[PET-OMat-S (machine-learned potential)] rhombohedral Ga₇As₆Sb in R3m, no. 160: ΔEf = -0.29 eV per atom
[PET-OMAD-S (machine-learned potential)] rhombohedral zinc diphosphide in R3m, no. 160, biaxially strained by -1% in the (112̄0) plane: average volume per atom = 15.5 Å³/atom [expt.: unstrained ZnP2 (P43212): volume 19.82 Å³/atom (diffraction)]
[DFT-r2SCAN] tetragonal zirconium silicon sulfide in P4/nmm, no. 129, biaxially strained by -3% in the (110) plane: unit-cell edge length a = 3.528 Å, unit cell dimension c = 7.863 Å, ρ_calc = 5.142 g/cc, average nearest-neighbour interatomic distance = 2.533 Å, min. Si–1NN distance = 2.439 Å, longest Si–X distance (X = first-shell neighbor) = 2.770 Å [expt.: unstrained ZrSiS (tetragonal layered, P4/nmm): a = 3.544, c = 8.055 Å (powder XRD); unstrained ZrSiS (tetragonal, P4/nmm): density 4.96 g/cm³ (calculated from X-ray cell)]
[DFT-PBEsol] monoclinic W₄CoAl₃ in Cm, no. 8: average volume per atom = 14.5 Å³/atom
[DFT-PBEsol] monoclinic Mn₄P₃ in C2/m, no. 12, using the Mn₄As₃ cell parameters: average nearest-neighbour interatomic distance = 2.340 Å, average P-site bond length (first coordination sphere) = 2.440 Å
[DFT-r2SCAN] trigonal Mg₆SeS₂Te₃ in P31m, no. 157, biaxially strained by +0.5% in the (0001) plane: average volume per atom = 28.6 Å³/atom
[DFT-HSE06] Ca2Co2Cu in Immm, spins parallel (remark: doubtful: the run may have ended in a false, metastable or unconverged electronic or spin state): magnetic moment = 0.49 Bohr magnetons per atom
[PET-OMAD-S (machine-learned potential)] ZrIrSi in Pnma: ΔEf = -1.17 eV per atom
[DFT-r2SCAN] Zr2Ti2MoC4 in Cm: average volume per atom = 12.6 Å³/atom
[DFT-r2SCAN] monoclinic Rh₃Te₄ in C2/m, no. 12: average volume per atom = 22.2 Å³/atom
[AM05] rhombohedral ordered Hg₀.₅Mg₀.₅S in R3m, no. 160: me* = 0.12 m_0
[MS-PBEl] Hf2CrZn in P4/mmm: average volume per atom = 17.1 Å³/atom